First-principles data

Calculations on CaAgAuAl2 (P4/nmm) with r2SCAN meta-GGA yield a net magnetic moment of 0.00 μB/atom.
Calculations on RhTe8 (P-1) with r²SCAN+rVV10 yield a net magnetic moment of 0.00 μB/atom.
With r2SCAN meta-GGA, we obtain for Mn2Co3NiSi2 (P-4m2) a net magnetic moment of 1.38 μB/atom.
With r2SCAN meta-GGA, we obtain for β-V2O5 (P21/m) a net magnetic moment of 0.00 μB/atom.
Calculations on SrMo2O7 (C2) with r2SCAN meta-GGA yield a net magnetic moment of 0.00 μB/atom.
With r²SCAN+U, we obtain for β-FeSO4 a net magnetic moment of 0.00 μB/atom.
Calculations on AgNbF6 (R-3) with r2SCAN meta-GGA yield a net magnetic moment of 0.00 μB/atom.
With r2SCAN meta-GGA, we obtain for U3SiN (Pm-3m) a net magnetic moment of 0.00 μB/atom.
With r2SCAN meta-GGA, we obtain for La2ZnSi3 (P6/mmm) a net magnetic moment of 0.00 μB/atom.
With DFT (PBE), we obtain for GdRhBi (Pnma) a net magnetic moment of 0.00 μB/atom.
Calculations on chalcopyrite LiAlTe2 with r²SCANh yield a net magnetic moment of 0.00 μB/atom.
With r2SCAN meta-GGA, we obtain for LaRhAsO (P4/nmm) (remark: the magnetic order is undecided) a net magnetic moment of 0.00 μB/atom.
Calculations on CuCdOCl (R3m) with r2SCAN meta-GGA yield a net magnetic moment of 0.00 μB/atom.
Calculations on LaInSiO5 (C2/c) with HSE06 hybrid DFT yield a net magnetic moment of 0.00 μB/atom.
Calculations on KH2PO4 (Cm) with r²SCAN0 yield a net magnetic moment of 0.00 μB/atom.
Calculations on RbLuInF7 (Cc) with r2SCAN meta-GGA yield a net magnetic moment of 0.00 μB/atom.
Calculations on CsPrHgSe3 (Cmcm) with r2SCAN meta-GGA (remark: 4f moments left out) yield a net magnetic moment of 0.00 μB/atom.
Calculations on Cr3Ir4O14 (P42/mnm) with r²SCAN+U (remark: the magnetic order is undecided) yield a net magnetic moment of 0.08 μB/atom.
With r²SCAN+rVV10, we obtain for TeSe2 (C2) a net magnetic moment of 0.00 μB/atom.
Calculations on RhTeCl (P3m1) with r²SCAN+rVV10 yield a net magnetic moment of 0.00 μB/atom.
Calculations on ZrReMn (Imma) with r2SCAN meta-GGA yield a net magnetic moment of 0.00 μB/atom.
Calculations on Ba2CoMnO4 (P-1) with r²SCAN+U yield a net magnetic moment of 0.00 μB/atom.
With r²SCAN+rVV10, we obtain for HfMo3Mn3 (P-6m2) a net magnetic moment of 0.00 μB/atom.
Calculations on Cs4Fe2S5 (P-1) with r²SCAN+rVV10 yield a net magnetic moment of 0.00 μB/atom.
Calculations on Cs3MgCl5 (I4/mcm) with r²SCAN+rVV10 yield a net magnetic moment of 0.00 μB/atom.
Calculations on KOsO3 (Pm-3m) with r2SCAN meta-GGA yield a net magnetic moment of 0.00 μB/atom.
Calculations on Sr2ZnAs2 (Pmmn) with r2SCAN meta-GGA yield a net magnetic moment of 0.00 μB/atom.
Calculations on Rb3HSe2O8 (C2/c) with r²SCAN+rVV10 yield a net magnetic moment of 0.00 μB/atom.
With HSEsol, we obtain for NaAuTe (P63/mmc) a net magnetic moment of 0.00 μB/atom.
With r2SCAN meta-GGA, we obtain for ZnBeSe2 (I-42d) a net magnetic moment of 0.00 μB/atom.
Calculations on VAlB (Cmcm) with DFT (PBE) yield a net magnetic moment of 0.00 μB/atom.
With DFT (PBE), we obtain for EuGd2O4 (Cmcm) a net magnetic moment of 0.00 μB/atom. In the lab, EuGd2O4 (Pnma) shows a saturation moment per atom of 3 μB (powder, in a saturating field, DC magnetization down to 2 K).